Calculated properties

YCo2BGe, (100) slab, thickness ≈ 7 Å, indices referred to the ordered cell; HSE12; calculated band gap 0.0 eV
YScRuAg (P4mm), (110) surface, 4.7 Å film; PBEsol; calculated band gap 0.0 eV
CaSiN2 (I-42d), (110) surface plane, d_slab = 7.4 Å; HSE06; calculated band gap 3.7 eV [measured: bulk CaSiN2 (Pbca): optical gap 4.5 eV (at an unstated temperature, by diffuse reflectance)]
EuCdSn (P63mc), (10-10) surface plane, d_slab = 12.7 Å; HSE06; calculated band gap 0.0 eV
In4GaP4Sb (Imm2), (010) surface plane, d_slab = 6.3 Å; HISS+SOC; calculated band gap 0.3 eV
PdRhNi2AsP (P4mm); r2SCAN-L; calculated band gap 0.0 eV
Mn2Pd6Ag (C2/m), (100) surface plane, d_slab = 8.2 Å; HSE06 (remark: not the ground state); calculated band gap 0.0 eV
Ga2VPO8 (P-4); PBEsol0; calculated band gap 6.1 eV
Mg2NiO3 (P-3m1); HSE06; calculated band gap 5.1 eV
Sr2Zn4AlSn3 (P-4m2); r2SCAN; calculated band gap 0.0 eV
InGaSeTe (P63mc), sheet, 3 layers; HISS+SOC; calculated band gap 1.6 eV
KTlCdSnTe4 (I222), (001) surface plane, d_slab = 12.7 Å; r2SCAN; calculated band gap 1.5 eV